Computed values

compound, space group, system, experiment, functional, remark, result
ordered AlP0.5As0.5, P3m1, -, -, GW (G0W0@LDA), -, theoretical Eg^dir 2.453 eV
4H-germanium, P6_3/mmc, P = 8 GPa, "Ge (Fd-3m) at ambient pressure: volume = 22.64 Å³/atom (298 K, diffraction)", GGA-PBE, -, volume 21.6 Å3/atom
sapphire (aluminum oxide), -, P = 15 GPa, Al2O3 (R-3c) at ambient pressure: volume = 8.47 Å³/atom (diffraction), rigid-ion Morse (force field), -, volume 7.9 Å3/atom
InGaV2O8, P-3m1, -, -, r²SCAN, -, magnetic moment 0.00 μB per atom
ZrTa2, Fd-3m, -, -, GGA-PBEsol, -, density of states N(E) averaged over approximately EF ± 0.2 eV 1.923 states/eV per atom
CuGaO2, P4mm, -, -, r2SCAN+rVV10, -, density of states N(E) averaged over approximately EF ± 0.2 eV 0.340 states/eV per atom; average band velocity magnitude at EF 5.349 10⁵ m/s
Al2ScN3, P3m1, uniaxial [1-100] strain of +3%, -, AM05, -, me* 0.80 m_0
Ni3In2Bi2, C2/m, -, -, GGA-PBEsol, -, density of states N(E) averaged over approximately EF ± 0.2 eV 0.494 states/eV per atom
Mg3ScAg4, Im-3m, -, -, PET-MAD-S 1.6 (machine-learned potential), -, volume 18.7 Å3/atom
Cu2InGaO4, P-3m1, uniaxial [1-100] strain of +2.4%, -, PBE+U, -, me* 0.41 m_0
ordered PbS0.5Se0.5, R-3m, uniaxial [1-100] strain of -0.5%, -, PET-MAD-S 1.6 (machine-learned potential), -, volume 28.1 Å3/atom
ordered Hf0.4Zr0.6N, R-3m, uniaxial [010] strain of +1%, -, GGA-PBE, -, cell length a 3.239 Å; c-axis length 39.52 Å; density 9.665 g/cc; average nearest-neighbor distance ⟨dNN⟩ 2.272 Å; minimum first-shell coordination distance d_min of Zr 2.287 Å; longest Zr bond length in the first coordination shell 2.325 Å
Sr2SnTiO6, Pmm2, -, -, HSE03, -, theoretical band gap 3.70 eV
Ti3Nb3Al2C4, P3m1, -, -, GGA-PBEsol, -, theoretical band gap 0.00 eV
BaSc2HfO6, R32, -, -, vdW-DF-C09, -, me* 0.48 m_0
Fe2CoNi, Pmm2, -, -, EAM (force field), without LO-TO splitting, highest-frequency Γ mode without LO–TO splitting 297 cm^-1